DFT results

Within DD-RSH-CAM, C$_{2}$N$_{2}$S$_{3}$ (Pnma, #62) is found to have a theoretical bandgap of 4.97 eV. Within r2SCAN0, alpha-BaZrP$_{2}$O$_{8}$ (C2/m, #12) is found to have a theoretical bandgap of 7.32 eV. Within DFT-HSE06, Ag$_{3}$SbO$_{4}$ (C2/c, #15) (fixed Ag$_{3}$AsO$_{4}$ cell) is found to have a theoretical bandgap of 0.74 eV. ZrTiFe$_{2}$Ir$_{2}$Ga$_{2}$ (P$\bar{4}$m2, #115) (P$\bar{4}$m2 ordered phase, 100% dissimilar pairs) was studied in DFT (LDA), where its theoretical bandgap equals 0.00 eV. Within DFT-HSE06, PtCoO$_{2}$ (R$\bar{3}$m, #166) (ε = -3% along [1$\bar{1}$00], all other strain components zero) is found to have a theoretical bandgap of 0.00 eV. In experiments on unstrained PtCoO2 (delafossite 3R, R-3m), the band gap is 0 eV (metallic, no gap). rock-salt potassium bromide was studied in GW (G0W0 from r2SCAN), where its theoretical bandgap equals 7.36 eV. Measurements on it find a band gap of 7.4 eV. Within TASK, MgY$_{2}$SiO$_{6}$ (R$\bar{3}$, #148) is found to have a theoretical bandgap of 6.63 eV. Within DFT-HSE06, RaCrS2 (P4/nmm) (spins alternating (100) planes) is found to have a theoretical bandgap of 1.79 eV. Within HSE03, MnNi$_{4}$Au (P$\bar{1}$, #2) (fixed MnPd$_{4}$Au cell) is found to have a theoretical bandgap of 0.00 eV. Within DFT-HSE06, stannite copper cadmium tin selenide ([100], [001] shear strain component = +2.25%) is found to have a theoretical bandgap of 0.60 eV. As measured, unstrained Cu2CdSnSe4 (tetragonal, I-42m) has a band gap of 0.96 eV. Within evGW0@r2SCAN, CrSbF6 (R-3) is found to have a theoretical bandgap of 5.93 eV. Mg$_{3}$TaAu$_{4}$ (P4/mmm, #123) (fixed Mg$_{3}$HfAu$_{4}$ cell) was studied in DFT-PBEsol, where its theoretical bandgap equals 0.00 eV. C$_{2}$HgN$_{2}$O$_{2}$ (Cmce, #64) was studied in B1WC, where its theoretical bandgap equals 4.89 eV. Experimentally, it has an optical gap of 4.4 eV (optical measurement). Cd$_{3}$MgZn$_{2}$Se$_{5}$Te (Cm, #8) ([100], [010] shear strain component = +2.25%) was studied in DFT-HSE06, where its theoretical bandgap equals 1.85 eV. Within HSEsol, Fe2Co2Pd3 (R3m) is found to have a theoretical bandgap of 0.00 eV. SrMg$_{2}$V$_{2}$O$_{8}$ (R3m, #160) was studied in DFT-HSE06, where its theoretical bandgap equals 4.47 eV.